According to HSE06, YCuTe₂ (P3m1, No. 156) has a calculated smallest valence-to-conduction band separation at the same k-point of 2.19 eV, a volumetric mass density of 5.93 g cm⁻³ and a formation energy ΔE_cp relative to the most competing phases of 19 meV per atom.
According to r2SCAN, tetragonal tin monophosphide has a net magnetic moment μ of 0.0 μ_B/atom.
When GaTeI (phase not stated) is measured, the density is 4.75 g/cm³. According to r²SCAN+D4, GaTeI (Pnnm, No. 58) has a volumetric mass density of 5.06 g cm⁻³ and a formation energy ΔE_cp relative to the most competing phases of -29 meV per atom.
According to HSE06, Li₂CeBr₂Cl₄ (C2/m, No. 12) has a calculated smallest valence-to-conduction band separation at the same k-point of 2.33 eV.
At the a model fitted to full electron-phonon transport (PBEsol, on bands fitted to HSE06's) level, NaNbS2 (P63/mmc) (carriers: electrons) shows a peak directionally averaged thermoelectric power factor for electrons, predicted by a model fit to full matrix elements of 38 μW/(cm K²).
According to r²SCAN+rVV10, Be₃Ti₂N₄ (P6̄m2, No. 187) has an E_f of -1.5 eV/atom.
According to r2SCAN, Li2TlLuO4 (P21/m) has a volumetric mass density of 7.92 g cm⁻³, a formation energy ΔE_cp relative to the most competing phases of 4 meV per atom and a cohesive energy per atom of 4.84 eV/atom.
At the PBEsol level, Ta₂BeGe₂ (P4/mbm, No. 127) shows an E_f of 0.0 eV/atom.
According to r2SCAN, MgPtAl₂ (Cmcm, No. 63) has a net magnetic moment μ of 0.0 μ_B/atom.
At the r2SCAN level, HfNb3GaC3 (R3m) shows an E_f of -0.7 eV/atom.
According to r²SCAN+rVV10, NaMo3Te3 (P63/m) has an average volume per atom of 24 Å³ per atom.
As measured, BaTeO3 (P21/m) has a volume of 18.76 Å³/atom (diffraction). According to r2SCAN, barium tellurite (Pna2₁, No. 33) has an average volume per atom of 19 Å³ per atom.
At the r2SCAN level, FeIr7 (P4/mmm) shows an E_f of 0.0 eV/atom.
According to r2SCAN, LiZrCd₂ (Fm3̄m, No. 225) has an E_f of -0.1 eV/atom.
According to r2SCAN, TlTaF₆ (R3̄, No. 148) has a volumetric mass density of 5.32 g cm⁻³ and a cohesive energy per atom of 5.10 eV/atom.
At the PBEsol level, NbGa2Al (I-4m2) shows an average volume per atom of 15 Å³ per atom.
In the lab, CuI (F-43m) shows a volume of 29.08 Å³/atom (diffraction). According to r2SCAN, γ-copper iodide (F4̄3m, No. 216) has an average volume per atom of 27 Å³ per atom.
At the r2SCAN level, TiP-type HfAs shows a volumetric mass density of 10.65 g cm⁻³, a formation energy ΔE_cp relative to the most competing phases of -192 meV per atom, a cohesive energy per atom of 5.77 eV/atom and a DOS at the Fermi level of 0.29 per eV per atom.
At the an optimally tuned hybrid (PBE-based) level, Li₂ZrTeO₆ (R3, No. 146) shows a short-range HFX fraction α_SR (tuned) of 26.6 % and a spread Ω of the Wannier function used in the optimal tuning of 1.34 Å².
According to r²SCAN+rVV10, BaAu₂S₈O₂₈ (P1̄, No. 2) has a volumetric mass density of 3.61 g cm⁻³, a formation energy ΔE_cp relative to the most competing phases of 7 meV per atom and a cohesive energy per atom of 4.22 eV/atom.
At the r2SCAN level, KBaOs₄P₄ (Cmmm, No. 65) shows a net magnetic moment μ of 0.0 μ_B/atom.
At the PBEsol level, NaHf₃N₄ (R3̄m, No. 166) shows a ρ(300 K) for 8 nm × 8 nm wire of 92.7 μΩ cm.
At the at 0 K, r²SCAN level, CsNbWO₆ (P4₁, No. 76) shows a max. clamped EO coefficient r_ij of 45.09 pm/V, a highest clamped EO figure of merit n³r of 438.6 pm/V and a highest ratio of constant-strain n³r to relative permittivity along the field of 10.05 pm/V.
As measured, LiAlO2 (phase not stated) has a linear thermal expansion coefficient of 12.4 10⁻⁶/K (298 to 1273 K). At the PBEsol level, α-lithium aluminum oxide shows an average linear CTE at 300 K from full quasi-harmonic PBEsol calculations of 13.8 ppm/K and a PBEsol thermal expansion mode cancellation ratio −α_neg/α_pos at 300 K of 0.0 %.